Computed values

Q: What does SCAN give for A15 Nb3Sb?
A: The calculated band gap is 0.0 eV.
Experiment gives it a band gap of 0 eV (a metal, no gap).

Q: What does r²SCAN give for RbScTe2 (No. 166) (+1% strain along [1-100], no Poisson relaxation)?
A: The calculated band gap is 1.2 eV.

Q: What does HSE give for W5VN6 (No. 187)?
A: The calculated band gap is 0.0 eV.

Q: What does rVV10 give for Cu3Al5 (No. 42) (using the Ag3Al5 cell parameters)?
A: The calculated band gap is 0.0 eV.

Task: estimate the GFN1-xTB (tight binding) result for BeAg2IBr3 (No. 8).
Answer: calculated band gap 3.3 eV

Task: estimate the GGA-PBEsol result for MgZn2Se3 (No. 115).
Answer: calculated band gap 1.5 eV

Task: estimate the HSE result for Y2FeZnC (No. 123) (uniaxially strained by +3.6% along [110]).
Answer: calculated band gap 0.0 eV

Task: estimate the r²SCAN result for ZrTi2Ni3Si3 (P3m1) (on the lattice of ZrTi2Pt3Si3).
Answer: calculated band gap 0.7 eV

Task: estimate the mBEEF result for CaMgAsI (No. 166).
Answer: calculated band gap 2.4 eV

Q: What does GW (G₀W₀@HSE06) give for K5CuO2Te (No. 123)?
A: The calculated band gap is 2.9 eV.

Q: What does HSE give for GaAl2P2As (No. 156) (uniaxially strained by -1% along [11-20])?
A: The calculated band gap is 2.0 eV.

Q: What does r2SCAN+rVV10 give for TiSe3 (P21/m) (+3.6% shear strain between [010] and [100]) (remark: doubtful: the gap is so narrow that the bands may be crossed or inverted)?
A: The calculated band gap is 0.1 eV.

Q: What does HSE give for ZrTiAg (No. 123) (using the ZrTiCu cell parameters)?
A: The calculated band gap is 0.0 eV.

Task: estimate the HSE result for YWF6 (Fm-3m).
Answer: calculated band gap 0.0 eV

Task: estimate the HSE result for SrZrCo2 (No. 123) (using the CaZrCo2 cell parameters).
Answer: calculated band gap 0.0 eV

Task: estimate the HSE result for SrCuTeF (P4/nmm) (+1.2% uniaxial strain along [100]).
Answer: calculated band gap 2.5 eV

Task: estimate the SCAN result for HfRuCu4 (No. 216).
Answer: calculated band gap 0.0 eV

Q: What does AM05 give for Hf2TaWSi2 (P-4m2)?
A: The calculated band gap is 0.0 eV.

Q: What does evGW0@PBEsol give for AgBS2 (No. 4)?
A: The calculated band gap is 2.2 eV.

Q: What does PBEsol+SOC give for IrCo2Al3 (No. 123)?
A: The calculated band gap is 0.0 eV.

Task: estimate the LC-ωPBE result for Mo2SSe2Te (R3m) (+2.4% biaxial strain in the (0001) plane).
Answer: calculated band gap 3.5 eV

Q: What does LDA give for ordered In0.25Al0.25Ga0.5As (No. 82)?
A: The calculated band gap is 0.6 eV.

Task: estimate the r2SCAN+SOC result for B19 TiPt (Pmma) (+2% biaxial strain in the (001) plane, other dimensions held).
Answer: calculated band gap 0.0 eV

Q: What does HSE give for InAl2N3 (No. 156) (uniaxially strained by -1% along [0001])?
A: The calculated band gap is 2.4 eV.